Task: estimate the DFT (r2SCAN) result for Ti2Mo3 (R-3m).
Answer: V/N 15.7 Å3/atom

Q: What does r²SCAN+SOC give for Ga6NiLi (P4/mmm)?
A: The near-Fermi-level density of states (DOS, window half-width ≈ 0.2 eV) is 0.303 states/eV per atom.

Q: What does DFT-PBEsol give for NiPt2Mg (P4/mmm) (↑↓↑↓ spin stacking of (001) planes)?
A: The V/N is 13.9 Å3/atom.

Q: What does DFT-PBEsol give for Cu5Sn2S7 (C2) (+2.4% (100) biaxial strain)?
A: The V/N is 19.5 Å3/atom.
In experiments on unstrained Cu5Sn2S7 (C2), the volume is 19.59 Å³/atom (293 K, diffraction).

Task: estimate the hybrid DFT (HSE06) result for PbTl5Au6Ba2 (Pm).
Answer: near-Fermi-level density of states (DOS, window half-width ≈ 0.4 eV) 0.317 states/eV per atom

Q: What does DFT (r2SCAN) give for NiPbC2O6 (R-3m) (under 7.5 GPa pressure)?
A: The net spin moment is 0.20 Bohr magnetons per atom.

Task: estimate the DFT (r2SCAN) result for WC-type RuB.
Answer: lattice constant a 2.857 Å, lattice constant c 2.845 Å, mass per unit volume 9.242 g/cm³ and ⟨dNN⟩ 2.178 Å
When it is measured, a = 2.852, c = 2.855 Å (WC type).

Q: What does PET-MAD-S 1.6 (machine-learned potential) give for ScIr2Ga (Fm-3m)?
A: The V/N is 15.1 Å3/atom.

Q: What does r²SCAN50 give for Bi2TeO6 (Cmce) (-3% equibiaxial strain in (100), other strain components zero)?
A: The calculated Eg^dir is 6.114 eV.

Task: estimate the PBEsol+D3 result for BeSe2 (C2/m) (at 2 GPa).
Answer: near-Fermi-level density of states (DOS, window half-width ≈ 0.2 eV) 0.202 states/eV per atom, average band velocity magnitude at EF 4.598 10⁵ m/s and enthalpy with the Pnnm phase taken as zero 97.14 meV/atom

Task: estimate the DFT-PBEsol result for ZrPtSi (Pnma) (+1.2% uniaxial strain along [100]).
Answer: V/N 16.1 Å3/atom
In the lab, unstrained ZrPtSi (Pnma) shows a volume of 16.17 Å³/atom (295 K, diffraction).

Q: What does DFT (r2SCAN) give for Ga2K2As3 (P21/c) (+2.25% strain along [100], no Poisson relaxation)?
A: The conduction-band effective mass is 0.19 m₀.

Q: What does rev-vdW-DF2 give for ordered WSe0.25Te1.75 (P3m1)?
A: The calculated energy gap is 0.60 eV.

Q: What does OFR2 give for V2C (P-3m1) (remark: doubtful)?
A: The average band velocity magnitude at EF is 2.200 10⁵ m/s.

Task: estimate the mBJ result for ordered In0.5Al0.5Sb (R3m) (+2% (0001) biaxial strain).
Answer: calculated energy gap 0.87 eV

Task: estimate the hybrid DFT (HSE06) result for V2WO6 (C2) (↑↓↑↓ spin stacking of (110) planes).
Answer: calculated energy gap 1.32 eV

Task: estimate the DFT (r2SCAN) result for SnSrSe3 (Pm-3m).
Answer: V/N 29.4 Å3/atom

Task: estimate the DD-r²SCANH result for AlAgTe2 (I-42d).
Answer: calculated Eg^dir 2.267 eV
Experiment gives it a band gap of 2.35 eV.

Q: What does DFT (r2SCAN) give for SbAl2NAs2 (Imm2) (at the lattice parameters of SbGa2NAs2)?
A: The ⟨dNN⟩ is 2.272 Å and the average distance from the Al site to its first coordination shell is 2.305 Å.

Task: estimate the SevenNet-0 (machine-learned potential) result for TaTiLuO6 (P-31c).
Answer: compression modulus 157 GPa

Q: What does hybrid DFT (HSE06) give for GaKTe2 (I-42d)?
A: The calculated Eg^dir is 2.125 eV.

Task: estimate the optB88-vdW result for SnS (Pmn21).
Answer: V/N 25.7 Å3/atom
As measured, SnS (Pnma) has a volume of 24.54 Å³/atom (diffraction).

Q: What does r²SCAN+D3(BJ) give for MoTiS4 (P-6m2) (+2% equibiaxial strain in (0001), other strain components zero)?
A: The ⟨dNN⟩ is 2.432 Å, the shortest Mo–neighbor distance in the first coordination shell is 2.435 Å and the longest Mo–neighbour distance in the first coordination sphere is 2.435 Å.

Q: What does DFT-PBEsol give for Pt2TiY (P4/mmm)?
A: The near-Fermi-level density of states (DOS, window half-width ≈ 0.2 eV) is 0.777 states/eV per atom and the average band velocity magnitude at EF is 3.820 10⁵ m/s.

Task: estimate the DFT-PBEsol result for CoFeNd2O6 (P4/mmm) (under 5 GPa pressure).
Answer: V/N 10.3 Å3/atom

Task: estimate the MACE-MPA-0 (machine-learned potential) result for NiCo4WSi9 (R3m) (ε_[1-100] = -1.2%, uniaxial).
Answer: V/N 13.3 Å3/atom

Q: What does DFT-PBEsol give for CrNaS2 (P-3m1) (at the lattice parameters of NaCrSe2)?
A: The ⟨dNN⟩ is 2.617 Å and the ⟨dNN⟩ (S site, 3-fold coordination) is 2.474 Å.

Q: What does vdW-DF-cx give for RhCaAs (P213) (under 6 GPa pressure)?
A: The near-Fermi-level density of states (DOS, window half-width ≈ 0.4 eV) is 0.331 states/eV per atom.

Task: estimate the SCAN+rVV10 result for Mo3Se2S2 (C2/m) (at the lattice parameters of Bi3Se2S2).
Answer: near-Fermi-level density of states (DOS, window half-width ≈ 0.2 eV) 0.265 states/eV per atom, spin polarisation in the vicinity of the Fermi level 100 % and max. atomic spin moment ms 3.470 μ_B

Task: estimate the r²SCAN+D3(BJ) result for C34H16 (P21/c) (-0.75% biaxial strain in the (001) plane).
Answer: V/N 8.9 Å3/atom
Experiment gives unstrained C34H16 (P21/c) a volume of 9.23 Å³/atom (100 K, diffraction).

Task: estimate the DFT (LDA) result for gray As (R-3m) (+3% uniaxial strain along [11-20]).
Answer: total energy per atom referenced to zero strain 6.644 meV/atom and uniaxial stress (tension positive) 3.465 GPa

Q: What does rVV10 give for C16H6S6 (C2/c) (under 1 GPa pressure) (remark: doubtful)?
A: The conduction-band effective mass is 2.48 m₀.